According to PBEsol, GaAlN<sub>2</sub> (100) (#31) (6.3 Å slab) has a valence band maximum below the vacuum level of 5.91 eV. At the HSE06@PBE level, Ga<sub>3</sub>InN<sub>4</sub> (#26) shows a calculated energy gap of 1.96 eV. In the lab, In0.25Ga0.75N (alloy, wurtzite, P63mc) shows a band gap of 2.71 eV (film, spectroscopic ellipsometry). At the LDA level, FeCoPd2 (Pmmm) shows a net spin moment of 1.37 μB per atom. According to PBEsol, Al<sub>2</sub>SnO<sub>5</sub> (#63) has an average volume per atom of 11.0 Å^3/atom. At the PBEsol+D3(BJ) level, CdZnSe<sub>2</sub> (11-20) (#156) (10.3 Å slab) shows an EA of 4.22 eV. At the HSE06@PBE level, a sheet of HfSSe (#156) (2-layer) shows an EA of 4.69 eV. At the r²SCAN+rVV10 level, C14 Laves phase TaCo<sub>2</sub> (10-10) (8.3 Å slab) (remark: doubtful) shows a vacuum work function of 4.38 eV. At the PBE+D3(BJ) level, the neutral S vacancy (V<sub>S</sub>) (site 4 of 4) in WSSe (#156) (periodic cell with 36 atoms) shows an average outward breathing displacement of the defect's nearest neighbours of -0.041 angstrom and a maximum displacement of a host atom from its unrelaxed position of 0.042 angstrom. According to r²SCAN+D3(BJ), a sheet of AuBr (P42/ncm) (4 layers) has an average electron effective mass of 0.68 m_0. At the PBEsol level, the neutral Se vacancy (V<sub>Se</sub>) in Na<sub>2</sub>Li<sub>2</sub>TeSe (#160) (24 atoms per supercell, pure elements as reference) shows an energy of formation of 3.67 eV. According to PBE, CoCu (11-20) (#166) (3.7 Å slab) has a vacuum work function of 4.44 eV. According to PBEsol, the (11-20) surface of wurtzite AlAs (P63mc) (8.0 Å film) has a calculated minimum direct energy gap of 1.619 eV. In experiments on bulk AlAs (F-43m), the smallest direct gap is 3.02 eV (300 K).